HSE06 run on trigonal In3GaSe2S2 [P3m1, trigonal] finished: theoretical band gap = 1.33 eV
PBEsol run on MgCd3S4 [R3m] finished: lattice constant a = 4.095 Å, lattice constant c = 40.03 Å, density = 4.197 g/cm³, mean distance to the nearest neighbour = 2.494 Å, shortest distance from Mg to its first shell of neighbours = 2.442 Å, longest distance from Mg to its first shell of neighbours = 2.471 Å
WC run on TaWSe4, 2D sheet finished: density of states within about 0.2 eV of the Fermi level = 0.523 states/eV per atom
PBEsol run on rhombohedral Hf4TiC2N3 [R3m, rhombohedral] finished: formation energy = -1.54 eV/atom
PBE+D3(BJ) run on trigonal Se finished: lattice constant a = 4.057 Å, lattice constant c = 5.133 Å, density = 5.378 g/cm³, mean distance to the nearest neighbour = 2.442 Å, shortest distance from Se to its first shell of neighbours = 2.442 Å, longest distance from Se to its first shell of neighbours = 2.442 Å [measured: a = 4.364 Å (300 K), density 4.79 g/cm³ (hexagonal (metallic))]
HSE06 run on Sc3InAl2N6 [Amm2], on the lattice of Sc3GaAl2N6 finished: theoretical band gap = 2.72 eV
rigid-ion Morse (force field) run on monoclinic ZnSiO3 [Cm, monoclinic] (remark: doubtful: it relaxed to a cell whose proportions differ from the given one's by over 8%) finished: lowest optical phonon at the zone centre (negative if imaginary) = -154.2 cm⁻¹
LDA run on rutile SnO2 [P42/mnm] (remark: doubtful) finished: static dielectric constant = 11.8 [measured: static permittivity 14 (cassiterite, natural mineral, dielectric-liquid separation method)]
PET-OMat-S (machine-learned potential) run on rhombohedral TaNbCN [R3m, rhombohedral], -1% biaxial strain parallel to (10-10) finished: volume = 11.1 Å³/atom
PBEsol run on tetragonal Hf2Pd [I4/mmm, tetragonal] finished: volume = 18.8 Å³/atom [measured: volume 19.48 Å³/atom (diffraction)]
PBE run on Cd2SSe [P3m1] finished: volume = 27.9 Å³/atom
B3PW91 run on trigonal Zn3SeTe2 [P3m1, trigonal] finished: theoretical band gap = 1.67 eV